Simulation summary

[DFT-LDA] rhodium gallium selenide RhGaSe₃ (P2₁/m, #11), 2D sheet, 1-layer-thick film: calculated smallest valence-to-conduction band gap at the same k-point = 0.720 eV
[hybrid DFT (HSE06)] ScSeS (C2/m, #12): calculated smallest valence-to-conduction band gap at the same k-point = 1.817 eV
[DFT (r2SCAN)] BaMgF4 (Cmcm), (010) surface, 7.2 Å film: calculated smallest valence-to-conduction band gap at the same k-point = 7.630 eV [measured: bulk BaMgF4 (Cmc21): optical gap 9.5 eV (absorption onset from transmission and excitation spectra)]
[hybrid DFT (HSE06)] gallium aluminum antimonide Ga₂AlSb₃ (P6₃mc, #186), (101̄0) face, 3.7 Å thick layer: calculated smallest valence-to-conduction band gap at the same k-point = 1.927 eV